With r2SCAN+rVV10, we obtain for GaAlTe3 (Cc) a magnetic moment of 0.0 μ_B/atom.

When GdMg (Pm-3m) is measured, the net moment is 2.5 μB/atom (roughly, the net moment of a canted state, at a low temperature, by magnetisation measurements). Calculations on tetragonal GdMg (P4/mmm) with r2SCAN yield a magnetic moment of 0.0 μ_B/atom.

Calculations on arsenopyrite-type OsAsS with r2SCAN yield a magnetic moment of 0.0 μ_B/atom.

Calculations on monoclinic VSe2I2 (C2/m) with r2SCAN+rVV10 yield a magnetic moment of 0.0 μ_B/atom.

With r2SCAN+rVV10, we obtain for monoclinic Ba2SiSe2S2 (P21/m) a magnetic moment of 0.0 μ_B/atom.

With PBEsol, we obtain for Pt6ZnSb (Fm-3m) a magnetic moment of 0.0 μ_B/atom.

With r2SCAN, we obtain for tetragonal Hf2AlSi2 (P4/mbm) a magnetic moment of 0.0 μ_B/atom.

With r2SCAN, we obtain for monoclinic Zn35MoO36 (Cm) a magnetic moment of 0.0 μ_B/atom.

Calculations on tetragonal ordered In0.5Ga0.5N (I-42d) with r2SCAN yield a magnetic moment of 0.0 μ_B/atom.

Calculations on schmitterite (uranyl tellurite) (Pbcm) with HSE06+D3 yield a magnetic moment of 0.0 μ_B/atom.

Calculations on monoclinic La2MnVO6 (P21/c) with r2SCAN yield a magnetic moment of 0.6 μ_B/atom.

Calculations on monoclinic ordered In0.75Al0.25N (Cm) with r2SCAN+rVV10 yield a magnetic moment of 0.0 μ_B/atom.

Calculations on orthorhombic Ti2ZnGa3 (Cmmm) with r2SCAN yield a magnetic moment of 0.0 μ_B/atom.

With r2SCAN, we obtain for orthorhombic BaNd2O4 (Pnma) (remark: 4f moments left out) a magnetic moment of 0.0 μ_B/atom.

With r2SCAN, we obtain for tetragonal CuAl (P4/nmm) a magnetic moment of 0.0 μ_B/atom.

Calculations on cubic AgPt5S8 (F-43m) with r2SCAN yield a magnetic moment of 0.0 μ_B/atom.

With r2SCAN, we obtain for monoclinic NbPd15B8 (Cm) a magnetic moment of 0.0 μ_B/atom.

Calculations on orthorhombic Ca2VO4Cl (Pbcm) with r2SCAN yield a magnetic moment of 0.0 μ_B/atom.

With r2SCAN, we obtain for C15 SrPt2 a magnetic moment of 0.0 μ_B/atom.

With r2SCAN, we obtain for monoclinic Ba8In6O17 (C2/m) a magnetic moment of 0.0 μ_B/atom.

With HSE06, we obtain for tetragonal Ruddlesden-Popper Sr3Hf2O7 a magnetic moment of 0.0 μ_B/atom.

Calculations on orthorhombic Rh2Ga (Pnma) with r2SCAN yield a magnetic moment of 0.0 μ_B/atom.

Calculations on monoclinic CaBi2O4 (C2/m) with HSE06 yield a magnetic moment of 0.0 μ_B/atom.

Calculations on monoclinic CaZn7Ta8O28 (C2) with r2SCANh yield a magnetic moment of 0.0 μ_B/atom.